First-principles data

When LuCo2Be3 [P6/mmm] is calculated with r²SCAN, the atomic volume is 11.6 Å³ per atom. When Cr2S2BrCl [P3m1] (transition: Curie) is calculated with r²SCAN+rVV10 fit to orders, Monte Carlo, the Curie temperature from exchange parameters fitted to energies of magnetic configurations is 312 K. When SrRu2GeSi [Fdd2] is calculated with PBE, the atomic volume is 20.2 Å³ per atom. We ran r²SCAN on a (101)-oriented ZrCrSi surface [Pnma] and found that its WF is 3.60 eV. We ran r²SCAN+U on NiGaF6 [P312] and found that its maximum atomic magnetic moment μ_max is 2.25 μB, its magnetisation μ0M is 0.00 T and its FM stabilisation energy against the most favourable competing order is -7 meV per magnetic atom. We ran r²SCAN on Na5GaO4 [Pmmn] and found that its atomic volume is 14.0 Å³ per atom. As measured, Na5GaO4 (Pbca) has a volume of 13.79 Å³/atom (diffraction). We ran r²SCAN+rVV10 on Ra2DyBiO6 [Fm-3m] and found that its density is 9.41 g/cc and its energy relative to competing phases is -128 meV atom⁻¹. We ran r²SCAN on Pd5Au2Tl [P4/mmm] and found that its formation energy per atom is -0.16 eV per atom. When RbEuV2O7 [R3] is calculated with the Hubbard-I limit (on PBEsol, with multiplets scaled to measurement), the rare-earth valence (Hubbard-I) is 3 and the valence-band-to-4f charge-transfer energy is 3.51 eV. When RbFeSiO4 [Cm] is calculated with PBE, the atomic volume is 17.9 Å³ per atom. We ran r²SCAN0 on cubic perovskite cesium cadmium fluoride and found that its magnetic moment per atom is 0.00 Bohr magnetons per atom. When Hf11Ge5O32 [P2] is calculated with HSE06, the atomic volume is 11.1 Å³ per atom. We ran r²SCAN+rVV10 on Na4AsI [P4/mmm] and found that its density is 2.67 g/cc, its energy relative to competing phases is 36 meV atom⁻¹ and its atomisation energy per atom is 2.33 eV per atom. When AlF3 [Im-3] is calculated with r²SCAN, the density is 3.16 g/cc, the energy relative to competing phases is -3831 meV atom⁻¹ and the atomisation energy per atom is 5.42 eV per atom. Measurements on AlF3 (R-3c) find a density of 3.07 g/cm³ (288 to 298 K) and a cohesive energy of 2067.5 kJ/mol, or 5.3571 eV per atom (298 K, enthalpy of atomisation at 298.15 K). We ran r²SCAN+rVV10 on K4AgI2Cl [R-3m] and found that its formation energy per atom is -1.33 eV per atom. We ran r²SCAN+rVV10 on GdAlI [P-3m1] and found that its density is 5.66 g/cc, its atomisation energy per atom is 4.18 eV per atom and its total density of states (TDOS) at EF is 0.27 per eV per atom.